First-principles data

DFT (LDA) run on C1 Hf1 Mo1 N1 (space group P3m1, #156) finished: electronic DOS in a window of about ±0.2 eV centered on the Fermi energy = 0.352 states/eV per atom, average electron speed at the Fermi level = 3.594 10⁵ m/s
GLLB-SC run on Be3 Cd1 S1 Se3 (space group R3m, #160) finished: effective mass of electrons = 0.62 m0
HSE06@PBE run on WMoO6 (space group Pmm2) finished: calculated E_g (direct) = 2.235 eV
rev-vdW-DF2 run on GaB5N3P3 (space group P-6m2), at 0.5 GPa finished: a-axis lattice constant = 3.031 Å, length of lattice vector c = 19.62 Å, ρ_calc = 2.752 g/cc, mean distance to the closest neighbouring atom = 1.751 Å, shortest Ga–neighbor distance in the first coordination shell = 1.750 Å, longest Ga bond length in the first coordination shell = 1.750 Å
DFT-PBE run on Al1 As1 Br1 Cu1 (space group I2₁2₁2₁, #24) finished: longest Al bond length in the first coordination shell = 2.528 Å
rigid-ion Morse (force field) run on Ge1 O6 Si2 (space group C2, #5), under uniaxial strain of -1.6% in the [001] direction finished: E(ε) − E(0) = 0.851 meV per atom, applied uniaxial stress (σ > 0 for tension) = -1.220 GPa
DFT-PBEsol run on C2 Si1 Ti1 (space group P6₃mc, #186) finished: ρ_calc = 3.586 g/cc, mean distance to the closest neighbouring atom = 1.928 Å, a-axis lattice constant = 3.170 Å, length of lattice vector c = 10.64 Å, mean bond length between the Ti site and its 4 nearest neighbours = 2.010 Å
DFT-PBE run on tetragonal SrHfO₃ (space group I4/mcm, #140), ε_biax = +4.5% in the (001) plane, all other strains zero (remark: doubtful) finished: E(ε) − E(0) = 52.97 meV per atom
MACE-MPA-0 (machine-learned potential) run on TiO2 (space group Fd-3m), -1.2% biaxial strain in the (001) plane finished: E(ε) − E(0) = 0.919 meV per atom, average in-plane stress (σ_xx + σ_yy)/2 (tensile > 0) = -0.471 GPa
DFT-r2SCAN run on Al3 Cu1 Pd3 Pt1 (space group P4mm, #99), -2.4% equibiaxial strain in (100) (remark: doubtful) finished: E(ε) − E(0) = 2.018 meV per atom
DFT-PBE run on C1 Ge1 Si2 (space group Pmn2₁, #31), -2.25% equibiaxial strain in (001) finished: a-axis lattice constant = 3.360 Å, lattice parameter b = 7.006 Å, length of lattice vector c = 4.995 Å, ρ_calc = 3.977 g/cc, mean distance to the closest neighbouring atom = 2.016 Å, shortest C–neighbor distance in the first coordination shell = 1.901 Å
PW91 run on α-quartz SiO₂ (space group P3₂21, #154), under uniaxial strain of +2% in the [0001] direction (remark: doubtful) finished: harmonic mean of the directional hole effective masses = 3.620 m0
DFT-PBEsol run on Al3 Cu2 Ir1 (space group Fmm2, #42) finished: electronic DOS in a window of about ±0.2 eV centered on the Fermi energy = 0.327 states/eV per atom
DFT-r2SCAN run on Al3 Co1 Ni2 (space group P4/mmm, #123), +2% equibiaxial strain in (001) finished: total magnetic moment per atom = 0.13 μB/atom
DFT-PBE run on MoP (space group P-6m2) finished: atomic volume = 14.5 Å³/atom [expt.: volume 14.35 Å³/atom (diffraction)]
DFT (LDA) run on AgIn (space group C2/m), -3.6% biaxial strain in the (001) plane, other dimensions held finished: calculated energy band gap = 0.00 eV
DFT-PBE run on YSc2InN4 (space group I-4m2), -1% biaxial strain in the (001) plane finished: effective mass of electrons = 0.30 m0
DFT-r2SCAN run on C4 Hf1 Ta3 (space group C2/m, #12), +1% equibiaxial strain in (100) finished: atomic volume = 11.6 Å³/atom
GLLB-SC run on ordered PbSn₂S₀.₅Se₂.₅ (space group Cm, #8) finished: harmonic mean of the directional hole effective masses = 0.143 m0
vdW-DF-cx run on Ga2 Y1 (space group P6/mmm, #191) finished: atomic volume = 20.4 Å³/atom [expt.: volume 21.10 Å³/atom (diffraction)]
PET-OMat-S (machine-learned potential) run on K2Ag2SeTe (space group P4mm), +2% biaxial strain in the (001) plane finished: lowest optical-branch frequency at the BZ center (negative for an imaginary mode) = 14.42 cm^-1
DFT-PBE run on Mo1 Ru3 (space group P6₃/mmc, #194), -1.5% equibiaxial strain in (0001) finished: atomic volume = 13.9 Å³/atom
MACE-MPA-0+D3(BJ) (machine-learned potential) run on Sc2InAl2N5 (space group R3m) finished: arithmetic mean of the Voigt and Reuss shear moduli = 133.4 GPa, VRH Young's modulus = 333.3 GPa, elastic tensor component C11 = 416.8 GPa, elastic tensor component C12 = 149.9 GPa, elastic tensor component C13 = 101.8 GPa, elastic tensor component C33 = 449.9 GPa
DFT-PBEsol run on Cd2MnSeTe2 (space group Imm2), -1% biaxial strain in the (001) plane finished: max. atomic spin moment m_s = 4.240 Bohr magnetons, E(ε) − E(0) = 0.817 meV per atom, average in-plane stress (σ_xx + σ_yy)/2 (tensile > 0) = -0.424 GPa
revTPSS run on Al4 B2 N3 P3 (space group P3m1, #156) finished: electronic DOS in a window of about ±0.4 eV centered on the Fermi energy = 0.183 states/eV per atom
r2SCAN+rVV10 run on Ge7 La3 (space group Cmmm, #65) (remark: doubtful: it includes the strain energy of another functional's geometry) finished: ΔH_f = -0.57 eV/atom
MACE-MPA-0 (machine-learned potential) run on Ir1 O2, isolated sheet, in-plane strain: +2%, biaxial (remark: without LO-TO splitting) finished: maximum zone-center phonon frequency (no LO-TO splitting) = 482 cm^-1
PET-OMat-S (machine-learned potential) run on K1 Mn1 P1 (space group P4/nmm, #129), -1.5% equibiaxial strain in (001) (remark: not the ground state) finished: E(ε) − E(0) = 2.049 meV per atom, average in-plane stress (σ_xx + σ_yy)/2 (tensile > 0) = -0.824 GPa
DFT-PBEsol run on ordered Cs₀.₇₅Rb₁.₂₅O (space group Cm, #8), Cm atomic arrangement with 58% mixed pairs finished: a-axis lattice constant = 13.89 Å, lattice parameter b = 8.297 Å, length of lattice vector c = 8.182 Å, ρ_calc = 3.790 g/cc, mean distance to the closest neighbouring atom = 2.743 Å, β (conventional cell) = 124.2 deg
DFT-PBE run on ZnMnTe2 (space group C2/m) finished: mean bond length between the Zn site and its 6 nearest neighbours = 2.910 Å
DFT-PBE run on Al1 Br6 Cr1, isolated sheet finished: electron affinity χ = 4.79 eV
HSE06@PBE run on Cs2SnI6 (space group Fm-3m), -0.75% uniaxial strain along [111] finished: calculated E_g (direct) = 0.949 eV